Simulation summary

| Formula | Symmetry | Method | Volume [Å³/atom] | measured |
|---|---|---|---|---|
| cubic Al4As3P | P-43m | MACE-MPA-0 (machine-learned potential) | 22.6 | - |
| cubic Pb4Te3S | Pm-3m | PET-OMat-S (machine-learned potential) | 33.6 | - |
| triclinic Mg2Cd2HgTe2Se3 | P1 | r2SCAN+D3(BJ)-ATM | 30.1 | - |
| CuInTe2 | I-42d | CHGNet 0.3.0 (machine-learned potential) | 31.2 | volume = 29.33 Å³/atom (diffraction) |
| cubic Si3As4 | P-43m | PET-OMAD-S (machine-learned potential) | 21.1 | - |
| rhombohedral MoSTe | R3m | rev-vdW-DF2 | 21.2 | - |
| monoclinic Th3B2C3 | P2/m | SevenNet-l3i5 (machine-learned potential) | 16.2 | - |
| triclinic hafnium titanium zirconium oxide (HfTiZr2O8) | P-1 | PBEsol | 12.0 | - |
| RuSi2 | Fm-3m | PET-OMat-S (machine-learned potential) | 15.3 | - |
| orthorhombic HFeSe2 | Pnnm | PBE | 14.4 | - |
| tetragonal cadmium mercury telluride (CdHgTe2) | P-4m2 | AM05 | 34.9 | - |
| hexagonal Ti2SeS | P-6m2 | r²SCAN | 16.0 | - |